First-principles data

Compound, Space group, Case, Theory, Remark, Result, experiment
LaBiTi₂O₆, P4/mmm, -, DFT (r2SCAN), -, electronic density of states near the Fermi level (within about 0.2 eV) 0.608 states/eV per atom, -
TaMoSe4, P-6m2, +1.2% biaxial strain in the (0001) plane, rev-vdW-DF2, -, strain perpendicular to the (0001) plane -0.452 %, -
CrGaO₃, R32, (0001) in-plane biaxial strain of +2.25%, DFT (PBE), doubtful, hole conductivity effective mass (directional harmonic mean) 3.525 mₑ, -
dhcp Al, P6₃/mmc, (0001) in-plane biaxial strain of +3%, DFT (PBE), -, lowest q = 0 optical phonon frequency ν_opt (minus sign if imaginary) 88.13 cm⁻¹, -
Sr₂SnNbO₆, P4/mmm, -, DFT (PBE), -, elastic constant C33 242.5 GPa; elastic constant C44 61.56 GPa; Poisson's ratio (Hill) 0.228; isotropic aggregate V_P 6.025 km/s; transverse acoustic velocity v_T in polycrystalline form 3.576 km/s; Debye temperature derived from elastic moduli 490.4 K, -
HfSn₃O₈, P4̄2m, under an applied pressure of 4 GPa, DFT (PBEsol), -, V/N 11 A^3/atom, -
Fe₂CoPt₃Ni₂, Cmmm, -, SevenNet-0 (machine-learned potential), -, V/N 13 A^3/atom, -
InGaCdO₄, R3m, -, DFT (PBE), -, density 6.429 g/cm³; average nearest-neighbor distance 2.067 Å; unit cell dimension a 3.431 Å; lattice parameter c 27.43 Å; ⟨d⟩ from the Cd site to its 4 NNs 2.188 Å, -
HfZr3Ti2N6, P-3m1, +3% uniaxial strain along [11-20], LAK, -, electronic density of states near the Fermi level (within about 0.4 eV) 0.337 states/eV per atom, -
alpha-Ti, -, -, DFT (PBE), -, V/N 17 A^3/atom, volume = 17.64 Å³/atom (diffraction)
GaBP₂, P3m1, -, DFT (r2SCAN), -, Debye temperature derived from elastic moduli 623.2 K, -
CdCu₃O₄, Cm, -, DFT (PBEsol), -, ⟨d⟩ from the Cu site to its 4 NNs 1.943 Å, -
GaAl₂P₃, I4̄m2, "under biaxial strain of +2% in the (100) plane, other dimensions fixed", PBE0@PBE, -, calculated band gap E_g 2.9 eV, -
W₂MoO₉, Cmmm, "under biaxial strain of +2% in the (010) plane, other dimensions fixed", DFT (PBE), -, calculated lowest direct bandgap 0.926 eV, -
LiMn₄O₈, R3̄m, -, DFT (PBEsol), -, highest spin moment of any atom 2.314 μB, -
GdGa₃O₆, Cm, -, MACE-MPA-0+D3(BJ) (machine-learned potential), -, lowest q = 0 optical phonon frequency ν_opt (minus sign if imaginary) 52.25 cm⁻¹, -
BaZrIn₆, P4/mmm, "uniaxial ε_[001] = +2%, ε_⊥ = 0", DFT (PBEsol), -, average nearest-neighbor distance 3.201 Å; shortest Ba–neighbor distance in the first coordination shell 3.280 Å; longest Ba bond length in the first coordination shell 3.467 Å, -
Fe3Si, Fm-3m, at 20 GPa, DFT (PBEsol), -, magnetic moment 1.0 μB/atom, "Fe3Si (D0_3, Fm-3m) at ambient pressure: saturation moment per atom = 1.27 μB (6.5 K, bulk, prepared at 800 C)"
In₂Ga₃Sc₃N₈, Pm, -, DFT (r2SCAN), -, hole conductivity effective mass (directional harmonic mean) 0.827 mₑ, -
tetragonal BaO₂, I4/mmm, -, DFT (PBEsol), -, V/N 16 A^3/atom, volume = 16.52 Å³/atom (diffraction)
Na₅AuSb₂, R3̄m, -, MACE-MPA-0 (machine-learned potential), -, lowest q = 0 optical phonon frequency ν_opt (minus sign if imaginary) 36.35 cm⁻¹, -
Rb₂AgTaS₄, Fddd, fixed Cs₂AgTaS₄ cell, DFT (PBEsol), -, hole conductivity effective mass (directional harmonic mean) 1.572 mₑ, -
ilmenite MgSnO₃, -, under an applied pressure of 2.5 GPa, HSE06@PBE, -, calculated lowest direct bandgap 4.750 eV, -
LaLuTa₂S₈, Cm, -, r2SCAN+rVV10, -, hole conductivity effective mass (directional harmonic mean) 2.040 mₑ, -
CdHgS₂, P4̄m2, uniaxial strain ∥ [110]: -2%, Stillinger-Weber (force field), -, ΔE vs. the undeformed cell 2.138 meV per atom; σ_uniaxial (tensile > 0) -1.356 GPa, -
Hf₄PtS₈TeSe, -, "2D sheet, +0.75% in-plane biaxial strain", DFT (PBE), -, ΔE vs. the undeformed cell 1.056 meV per atom; avg. in-plane σ_2D (tension > 0) 0.578 N/m, -
Hf4Sn2SiGeO16, P-4m2, -1% uniaxial strain along [100], DFT (PBEsol), "doubtful: the cells may differ in a second way, such as a distortion that only some of them made, so their differences needn't come from the stated change", calculated lowest direct bandgap 3.172 eV, -
Sb₈Se₆Te₅S, -, "2D sheet, +1% in-plane biaxial strain", DFT (LDA), doubtful, IP 4.7 eV, -
WMoO₆, P4cc, (001) in-plane biaxial strain of -2.4%, HSE06@PBE, -, calculated lowest direct bandgap 2.632 eV, -
InAl₃O₆, R3̄, "R3 ordering, 12% unlike pairs", mBJ, -, conduction-band effective mass 0.48 mₑ, -
GeTiO₄, P312, (0001) in-plane biaxial strain of +1%, rigid-ion Morse (force field), doubtful, ΔE vs. the undeformed cell 2.330 meV per atom; mean in-plane stress σ_∥ (positive = tensile) 1.690 GPa, -
K₂SbNbO₆, Pmm2, -, DFT (PBEsol), -, density 5.111 g/cm³; average nearest-neighbor distance 2.126 Å; unit cell dimension a 3.979 Å; b-axis length 7.929 Å; lattice parameter c 4.004 Å; ⟨d⟩ from the Sb site to its 6 NNs 1.992 Å, -